Calculated properties

crystal & space group & system & functional & remark & result & experiment \\
\hline
Ta$_2$O$_5$ & #139 & - & MACE-MPA-0 (machine-learned potential) & - & atomic volume 19 Å³/atom & Ta2O5 (Pmmm): volume = 12.73 Å³/atom (diffraction) \\
Ga$_4$NPAs$_2$ & #82 & +2% (001) biaxial strain, out-of-plane dimension fixed & PET-OMAD-S (machine-learned potential) & - & energy relative to the unstrained structure 8.822 meV per atom; average in-plane normal stress (+ tensile, − compressive) 3.619 GPa & - \\
GeSn5 & P3m1 & -1.5% uniaxial strain along [0001] & RPBE & - & atomic volume 36 Å³/atom & - \\
cubic perovskite TiPbO$_3$ & - & starting from the Pm-3m structure & r²SCAN & - & atomic volume 12 Å³/atom & TiPbO3 (P4mm): volume = 12.68 Å³/atom (298 K, diffraction) \\
SnNbGe2 & P-4m2 & - & MACE-MPA-0 (machine-learned potential) & - & atomic volume 28 Å³/atom & - \\
Au$_3$Ni$_3$Mn$_2$ & #115 & - & PBE & doubtful & density of states N(E) averaged over approximately E$_F$ ± 0.2 eV 0.377 states/eV per atom; spin polarization ratio near the Fermi energy 6.87 % & - \\
HfZrO4 & Pmmn & - & r²SCAN & - & atomic volume 11 Å³/atom & - \\
PbZn & #166 & - & PBE & - & theoretical density 9.057 g/cm³; nearest-neighbor distance averaged over all atoms 3.029 Å; a 3.635 Å; unit-cell parameter c 13.10 Å; mean Zn-site bond distance (CN = 12) 3.332 Å & - \\